First-principles data

According to SCAN+rVV10, tetragonal CoIn$_3$Ni$_4$ (P4/mmm) has a calculated VBM–CBM gap of 0.00 eV.

At the vdW-DF3-opt2 level, triclinic C$_{12}$H$_{16}$NiO$_2$S$_8$ (P$\bar{1}$) (at 4 GPa) shows a m$_e$* of 1.63 mₑ.

At the HSE12s level, monoclinic Cs$_2$RbKCd$_4$P$_4$ (C2/m) shows a calculated lowest direct band-gap energy E$_{dir}$ of 0.988 eV.

At the r2SCAN+D3(BJ) level, monoclinic C$_8$H$_{10}$N$_2$ (P2$_1$/c) (at 2 GPa) shows a maximum first-shell bond length around carbon of 1.154 Å.

According to r²SCAN, trigonal Cr$_5$W$_4$ (P$\bar{3}$m1) (keeping the V$_5$W$_4$ lattice) has an electronic DOS in a window of about ±0.2 eV centered on the Fermi energy of 0.597 states/eV per atom.

At the WC level, orthorhombic TaPtSi (Pnma) (remark: doubtful: it includes the strain energy of another functional's geometry) shows a ΔE$_f$ of -0.73 eV per atom.

According to SevenNet-0 (machine-learned potential), tetragonal Hf$_4$NiGa (P4/mcc) has an arithmetic mean of the Voigt and Reuss shear moduli of 26.42 GPa, an aggregate Young's modulus Y (VRH) of 73.78 GPa, a C11 of 145.8 GPa, a C12 of 113.5 GPa, a C13 of 95.72 GPa and a C33 of 165.4 GPa.

At the PBEsol+D3 level, orthorhombic Cd$_4$Zn$_4$Se$_7$Te (Pmm2) (+3% [001]/[100] shear strain) shows a calculated VBM–CBM gap of 0.63 eV.

According to r2SCAN+D3(BJ), bismuthinite (Bi$_2$S$_3$) (+3% biaxial strain parallel to (100)) has a volume per atom of 25.9 Å³ per atom. Experiment gives unstrained Bi2S3 (Pnma) a volume of 25.36 Å³/atom (diffraction).

According to PBEsol, ordered Ba₀.₅Ca₀.₅O (P4/mmm, tetragonal) has a calculated VBM–CBM gap of 1.89 eV.

According to r²SCAN, orthorhombic TaNbB$_3$ (Amm2) (+0.5% uniaxial strain parallel to [010]) has a volume per atom of 10.0 Å³ per atom.

According to LDA, a two-dimensional crystal of TiSnSSe$_3$ (remark: doubtful: it includes the strain energy of another functional's geometry) has a ΔE$_f$ of -0.66 eV per atom.

At the PET-OMat-S (machine-learned potential) level, Co4RuAl3 (P4mm) shows a C44 of 117.0 GPa and a Poisson's ratio (Voigt–Reuss–Hill average) of 0.317.

At the r²SCAN level, orthorhombic NiCu$_3$Al$_4$ (Cmmm) shows a theoretical density of 5.915 g/cm^3, an avg. NN distance r$_{NN}$ of 2.515 Å, an a-axis lattice constant of 5.799 Å, a cell parameter along the b axis of 11.66 Å, a c lattice constant of 2.966 Å and an average nearest-neighbor distance at the 8-coordinate Ni site of 2.496 Å.

According to r²SCAN, V2OH2F2 (C2/c) has a volume per atom of 10.9 Å³ per atom.

At the r2SCAN+rVV10 level, trigonal MoSn$_2$S$_2$Se$_4$ (P3m1) (at 6 GPa) shows a volume per atom of 20.7 Å³ per atom.

According to PBEsol, hexagonal SiGe (P$\bar{6}$m2) (+1.5% biaxial strain parallel to (10$\bar{1}$0)) (remark: doubtful: the gap is so narrow that the bands may be inverted) has a m$_e$* of 0.34 mₑ.

According to Stillinger-Weber (force field), orthorhombic Hg$_5$ZnSe$_5$Te (Pmm2) (remark: without LO-TO splitting) has an ω$_{max}$(Γ) of 297 cm^-1.

According to PET-OMat-S (machine-learned potential), monoclinic La$_4$Fe$_4$AlGa (C2) has a ΔE$_f$ of -0.08 eV per atom.

At the sX-LDA level, triclinic As$_2$S$_3$ (P$\bar{1}$) (+1% uniaxial strain parallel to [010]) shows a calculated lowest direct band-gap energy E$_{dir}$ of 2.644 eV. As measured, unstrained As2S3 (phase not stated) has a smallest direct gap of 2.9 eV (single crystal, optical absorption and reflectivity).

According to GAM, K₂RuCl₆ (potassium hexachlororuthenate(IV)) (#164) has an electronic DOS in a window of about ±0.2 eV centered on the Fermi energy of 0.635 states/eV per atom, a near-E$_F$ spin polarization of -100 % and a largest on-site spin moment of 1.517 μB.

According to HSE06, trigonal RbCrTeO$_6$ (P312) (at 5 GPa) has a largest on-site spin moment of 1.157 μB.

According to r²SCAN, trigonal Ni$_3$Zn$_2$Sn (P$\bar{3}$m1) (+3.6% [11$\bar{2}$0]/[0001] shear strain) has an electronic DOS in a window of about ±0.2 eV centered on the Fermi energy of 0.489 states/eV per atom, an E$_{strain}$ of 2.031 meV atom⁻¹ and a shear component of the stress tensor of 1.362 GPa.

According to PBEsol, monoclinic Fe$_2$Co$_2$Pt$_4$Ni$_5$ (Cm) has a calculated VBM–CBM gap of 0.00 eV.

According to PBEsol, Y2Hf3ScRh6 (I4mm) has a calculated VBM–CBM gap of 0.00 eV.

According to PBEsol, rhombohedral Nb$_5$Al$_2$C$_2$N (R$\bar{3}$m) has an electronic DOS in a window of about ±0.2 eV centered on the Fermi energy of 0.338 states/eV per atom.

According to r²SCAN, rhombohedral Fe$_2$Ir$_2$Pd$_3$ (R3m) has a net magnetic moment μ of 1.08 Bohr magnetons per atom.

According to PBEsol, CsBH2F2 (P-4m2) (Pmm2 order with 67% unlike pairs) has a m$_h$* (harmonic average over directions) of 4.960 mₑ, an arithmetic mean of the Voigt and Reuss shear moduli of 5.71 GPa, an aggregate Young's modulus Y (VRH) of 15.00 GPa, an ω$_{max}$(Γ) of the simulation cell of 2237 cm^-1, an energy relative to the ordered Imm2 structure of 3.978 meV atom⁻¹ and a Poisson's ratio (Voigt–Reuss–Hill average) of 0.315.

At the HSE06 level, Ti3Au2In (P4/mmm) (at 8 GPa) shows an electronic DOS in a window of about ±0.2 eV centered on the Fermi energy of 0.467 states/eV per atom and a near-E$_F$ spin polarization of 10.80 %.

At the PBEsol level, tetragonal Mg$_2$CuO$_2$Cl$_2$ (I4/mmm) shows a ΔE$_f$ of -1.49 eV per atom.

At the HSE06 level, trigonal Al$_2$TeO$_6$ (P$\bar{3}$1m) (-1.5% biaxial strain parallel to (11$\bar{2}$0)) shows a calculated VBM–CBM gap of 3.99 eV.

According to MACE-MPA-0 (machine-learned potential), hexagonal Ga$_2$AsTe (P6$_3$/mmc) (remark: without LO-TO splitting) has an ω$_{max}$(Γ) of 151 cm^-1.